First-principles data

ScGa$_2$BN$_4$ (Pm) by LAK -> theoretical E$_g$ 2.8 eV
NaCl-type ScBi, +1% uniaxial strain along [111] by RPBE -> theoretical E$_g$ 0.0 eV
Pb$_3$ZrTi$_2$O$_9$ (P4mm) by HSE06 -> theoretical E$_g$ 2.9 eV
Cd$_6$Se$_5$Te (Cm) by PBE0@PBE -> theoretical E$_g$ 1.8 eV
GaAl$_4$P$_2$Sb$_3$ (R3m), -2.25% biaxial strain in the (10-10) plane, other dimensions held by PBEsol -> theoretical E$_g$ 0.0 eV
TiO2 (R32) by HSE06 -> theoretical E$_g$ 5.1 eV [measured: TiO2 (anatase, I41/amd): band gap 3.23 eV]
4H-SiC, +1% biaxial strain in the (0001) plane by GW (G0W0 from PBE) -> theoretical E$_g$ 3.0 eV [measured: unstrained SiC (4H, P63mc): band gap 3.26 eV (indirect)]
K4ZnSb2 (C2221) by HSE06@PBE -> theoretical E$_g$ 1.5 eV
HfSnGe$_4$Si$_2$O$_{16}$ (C2/m), +3% shear strain between [001] and [010] by PBEsol -> theoretical E$_g$ 2.1 eV
Cd2ZnS2Se (P3m1), +3.6% uniaxial strain along [11-20], other dimensions held by HSE06@PBE -> theoretical E$_g$ 1.8 eV
YSi$_2$TaO$_8$ (I-4m2), +4.5% shear strain between [001] and [110] by PBEsol -> theoretical E$_g$ 3.4 eV
Ba$_2$ZrTiO$_6$ (P4mm) by B3LYP -> theoretical E$_g$ 4.2 eV [measured: Ba2ZrTiO6 (alloy, Pm-3m): band gap 3.3 eV (diffuse reflectance)]
Pt2Si (Pnma), on the lattice of Ni2Si by PBEsol -> theoretical E$_g$ 0.0 eV
Cr$_2$WMoN$_4$ (Cm), -2.4% biaxial strain in the (100) plane by PBE -> theoretical E$_g$ 0.0 eV
AlB$_3$As$_4$ (Imm2) by PBE+D2 -> theoretical E$_g$ 0.0 eV
ordered Ga$_{0.5}$Al$_{0.5}$As (P3m1), +2% biaxial strain in the (0001) plane by HSE06@PBE -> theoretical E$_g$ 1.1 eV